Compound, Symmetry, System, Method, Remark, Result, measured
TlCuF3, Pm-3m, -, sX-LDA, -, highest spin magnetic moment among all atomic sites 0.748 μ_B, -
strontium ruthenium iridium oxide Sr₈RuIrO₁₂, "R3̄, No. 148", -, r²SCAN, -, highest spin magnetic moment among all atomic sites 1.897 μ_B, -
CdMnSSe, "Pmm2, No. 25", -, PBEsol+SOC, -, highest spin magnetic moment among all atomic sites 4.295 μ_B; maximum absolute local orbital moment 0.008 μ_B, -
sodium uranium sulfide Na₂US₃, "C2/m, No. 12", -, r2SCAN+SOC, -, highest spin magnetic moment among all atomic sites 1.939 μ_B; maximum absolute local orbital moment 1.166 μ_B, -
Co₂Pt intermetallic, "Cmcm, No. 63", up-up-down-down antiferromagnetic order, r²SCAN, -, highest spin magnetic moment among all atomic sites 1.994 μ_B; total energy relative to the calculation initialised with parallel magnetic moments 218.4 meV per Co atom, -
tin vanadium molybdenum selenide Sn₂VMo₂Se₁₀, "P3̄m1, No. 164", -, HSE06, -, highest spin magnetic moment among all atomic sites 1.475 μ_B, -
L12 CoPt₃, -, +1.5% [110] uniaxial strain, BEEF-vdW, -, highest spin magnetic moment among all atomic sites 2.047 μ_B; axial stress under uniaxial loading (tensile positive) 3.126 GPa, "unstrained CoPt3 (Pm-3m): ordered moment 1.64 μB (for Co, polarized neutron diffraction)"
magnesium aluminum iron sulfide Mg₂Al₂FeS₆, "C2/m, No. 12", -, BEEF-vdW, doubtful: the cell isn't fully relaxed, highest spin magnetic moment among all atomic sites 3.379 μ_B, -